[GGA-PBEsol] MnNa₂Se₄Sn (I4̄): magnetic moment = 0.00 μB/atom
[LDA (VWN)] Al₃MnRh₂ (P4/mmm), -1.5% (001) biaxial strain: magnetic moment = 0.37 μB/atom
[N12-SX] C₂N₂NiSSe (Cm): magnetic moment = 0.29 μB/atom
[HSE06 hybrid DFT] stannite copper manganese tin sulfide, +1.5% biaxial strain parallel to (110), zero out-of-plane strain: magnetic moment = 0.62 μB/atom; vs experimental value: unstrained Cu2MnSnS4 (I-42m): saturation moment per atom 0.5875 μB (in a saturating field, 1.4 K, vibrating-sample magnetometry)
[r2SCAN+rVV10+SOC] ReSeTe₃Ti (P3m1) (remark: doubtful): magnetic moment = 0.06 μB/atom
[HISS] FeHgPt₂ (P4/mmm), constrained to the FePt₂Zn lattice: magnetic moment = 1.03 μB/atom
[GGA-PBEsol] Al₂Fe₃Hf (Cmmm): magnetic moment = 0.22 μB/atom
[MS-PBEl] CrNi₄Pd (F4̄3m) (remark: not the ground state): magnetic moment = 0.99 μB/atom